Calculated properties

formula; space group; case; method; result; measured
Ga4ScAlN6; Cm; -2.4% uniaxial strain along [001]; PET-MAD-S 1.6 (machine-learned potential); "E_strained − E_unstrained 4.785 meV atom⁻¹; σ (uniaxial, tension positive) -5.345 GPa"; -
trigonal SnO₂; P3₂21; on the lattice of TiO2; DFT-PBE; "G_Hill 8.33 GPa; E_Hill 20.67 GPa; single-crystal elastic constant C11 20.23 GPa; single-crystal elastic constant C12 6.58 GPa; single-crystal elastic constant C13 8.48 GPa"; unstrained SnO2 (P42/mnm): shear modulus = 98 GPa (polycrystal, ultrasonic), Young's modulus = 236 GPa (298 K)